First-principles data

PET-OMAD-S (machine-learned potential) predicts that ScInN2 [R-3m] (at 9 GPa) has a V/N of 11.3 Å³/atom.
PBEsol predicts that CaB2HfO6 [R-3c, no. 167] has a static dielectric constant of 11.2.
PBEsol gives Ir2Al3 [P-3m1] a lowest optical phonon frequency at Γ (imaginary shown as negative) of 130.8 cm⁻¹.
PET-OMat-S (machine-learned potential) gives MoCu2 [Fd-3m, no. 227] a heat of formation of 0.21 eV per atom.
HSE06 predicts that CaCrMnP2 [I-4m2, no. 119] (+1.5% biaxial strain parallel to (100)) has a V/N of 18.1 Å³/atom.
HSE06 predicts that Zr3MoCu2 [P4/mmm, no. 123] (remark: doubtful: it includes the strain energy of another functional's geometry) has a heat of formation of -0.05 eV per atom.
mTASK predicts that GaAl4N5 [R3m, no. 160] has a computed minimum direct band gap of 4.524 eV.
PBEsol+DMFT predicts that NiAl4Sn [P4/mmm, no. 123] has a largest lasting magnetic moment of any d shell in the paramagnetic regime of 0.027 μB, a largest instantaneous d-shell moment m_inst of 0.951 μB and a QP mass enhancement of 1.029.
MACE-MPA-0 (machine-learned potential) gives CeCuSi [P63/mmc] a V/N of 19.9 Å³/atom. As measured, CeCuSi (P63/mmc) has a volume of 20.44 Å³/atom (diffraction).
PBEsol predicts that Ti6InSn [P-6m2, no. 187] has a N(E) within ~0.2 eV of EF of 0.922 states/eV per atom, a Hill-averaged shear modulus GH of 32.90 GPa, a Hill-averaged Young's modulus of 90.56 GPa, a second-order elastic constant C11 of 164.5 GPa, a second-order elastic constant C12 of 121.0 GPa and a second-order elastic constant C13 of 74.25 GPa.
PET-OMAD-S (machine-learned potential) predicts that Sc4AlN5 [I4/m, no. 87] has a heat of formation of -1.88 eV per atom.
r2SCAN predicts that VCr2Co6Al3 [Immm, no. 71] has a V/N of 11.5 Å³/atom.
SevenNet-l3i5 (machine-learned potential) gives Ag2CaSnSe4 [I-42m, no. 121] a V/N of 30.3 Å³/atom.
PBEsol predicts that MgCd3STe3 [Amm2, no. 38] has a transverse acoustic velocity vT in polycrystalline form of 1.643 km/s and a θD from the mean sound velocity of 174.6 K.
HISS gives WMo4C5 [P-6m2, no. 187] a computed energy band gap of 0.00 eV.
PBEsol gives SrPbP [P4/nmm] a lowest optical phonon frequency at Γ (imaginary shown as negative) of 39.13 cm⁻¹.
optB88-vdW gives PdPt2Te3Se3 [R3, no. 146] a N(E) within ~0.4 eV of EF of 0.395 states/eV per atom.
PBEsol+D3(BJ) predicts that GaAl4P4Sb [R3m, no. 160] (remark: doubtful: the gap is so narrow that the bands may be crossed or inverted) has a computed energy band gap of 0.05 eV.
PBEsol predicts that GeSe2 [Fdd2, no. 43] (remark: without LO-TO splitting) has a highest phonon wavenumber at q = 0 (without LO–TO splitting) of 314 cm⁻¹.
r2SCAN+D3(BJ)-ATM predicts that BaMgLi2V2O8 [P-3, no. 147] has a heat of formation of -2.86 eV per atom.
rev-vdW-DF2 predicts that LaHfAs2 [R-3m, no. 166] has a heat of formation of -1.33 eV per atom.
HSE06 gives MgTiRuIr [F-43m, no. 216] (-1% biaxial strain parallel to (111)) a V/N of 14.2 Å³/atom.
rev-vdW-DF2 predicts that Si2Br [R-3m, no. 166] (remark: doubtful: two programs disagree under rev-vdW-DF2) has a κL,c(300 K) of 1.055 W m-1 K-1.
N12-SX predicts that Ba2CdWO6 [I4/m, no. 87] has a V/N of 14.8 Å³/atom.
EV93 predicts that SbInS3 [R3c, no. 161] has a computed minimum direct band gap of 1.324 eV.
HSE06 predicts that Ca2Mg2AsSe2Cl [Imm2] has a V/N of 23.7 Å³/atom.
r2SCAN gives MgFeNi2C [P4/mmm] (remark: doubtful) a heat of formation of -0.03 eV per atom.
HSE06 predicts that ZrTi2CuN [P4/mmm] has a lowest optical phonon frequency at Γ (imaginary shown as negative) of 103.8 cm⁻¹.
PBEsol predicts that Ti2Ge5C7 [R3m, no. 160] (remark: without LO-TO splitting) has a highest phonon wavenumber at q = 0 (without LO–TO splitting) of 761 cm⁻¹.
N12 predicts that MgInP [P3m1, no. 156] has a heat of formation of -0.12 eV per atom.
HSE06 predicts that ScAg3As2O8 [C2/m, no. 12] (at 8 gigapascals) has a lowest optical phonon frequency at Γ (imaginary shown as negative) of -46.06 cm⁻¹.
PET-OMAD-S (machine-learned potential) predicts that rutile SnO2 [P4_2/mnm, no. 136] (+3.6% strain applied along the [001] axis) has a V/N of 12.3 Å³/atom. Experiment gives unstrained SnO2 (P42/mnm) a volume of 11.92 Å³/atom (diffraction).